In the lab, unstrained ZnGeN2 (Pna21) shows a band gap of 3.3 eV (approximate value). HSE06@PBE predicts that orthorhombic ZnGeN2 (Pna21) (+1.5% biaxial strain in the (001) plane) has a calculated band-gap energy of 3.13 eV.

PET-OMat-S (machine-learned potential) predicts that AgCo2Ir (P4/mmm) has an enthalpy of formation of 0.37 eV atom⁻¹.

MACE-MPA-0 (machine-learned potential) gives ordered PdIn1.25Ga0.75 (P-43m) a GH of 16.58 GPa, an isotropic Young's modulus in the Voigt–Reuss–Hill (VRH) scheme of 46.15 GPa, an elastic constant C11 of 89.61 GPa, an elastic constant C12 of 61.53 GPa, an elastic constant C44 of 18.54 GPa and a Poisson's ratio from the Hill-averaged bulk and shear moduli of 0.392.

MACE-MPA-0 (machine-learned potential) gives VNb4C2N3 (P-6m2) a lowest zone-center optical phonon frequency (negative if imaginary) of 87.98 cm-1.

GGA-PBEsol gives Zn4S2SeTe (R3m) an enthalpy of formation of -0.58 eV atom⁻¹.

Experiment gives ZnSe (zincblende, F-43m) a static permittivity of 9.2. GGA-PBEsol gives 4H-zinc selenide (P63mc) (remark: doubtful) a low-frequency dielectric constant of 10.1.

r²SCAN+D3(BJ) gives B4N3P (R-3m) (+4.5% shear strain between [1-100] and [11-20]) a strain energy per atom of 13.37 meV/atom and a shearing stress (τ) of 8.583 GPa.

PBE0 predicts that LiAgSe (P4/nmm) (-1% biaxial strain in the (001) plane) has a calculated band-gap energy of 1.64 eV.

Experiment gives LaPt2Si (Cmcm) a Debye temperature of 225 K (polycrystal, calorimetric, low-temperature specific heat). PET-OMat-S (machine-learned potential) predicts that LaPt2Si (R-3m) has an elastic constant C44 of 20.85 GPa, a Poisson's ratio from the Hill-averaged bulk and shear moduli of 0.377, a polycrystalline longitudinal sound velocity of 3.767 km s⁻¹, a transverse sound velocity vt of the polycrystalline aggregate of 1.673 km s⁻¹ and an elastic Debye temperature θD of 205.2 K.

rev-vdW-DF2 gives rock-salt barium selenide (Fm-3m) (+0.8% biaxial strain in the (001) plane) a strain energy per atom of 1.409 meV/atom and an average of the two in-plane principal stresses (tension taken as positive) of 0.757 GPa.

PET-MAD-S 1.6 (machine-learned potential) predicts that B2NP (R3m) (+1.6% biaxial strain in the (11-20) plane, other dimensions held) (remark: without LO-TO splitting) has a highest Γ-point phonon frequency of 973 cm-1.

In the lab, Na2ZnSiO4 (Pc) shows a volume of 12.51 Å³/atom (diffraction). r²SCAN gives Na2ZnSiO4 (Pc) a cell volume per atom of 12.5 Å3/atom.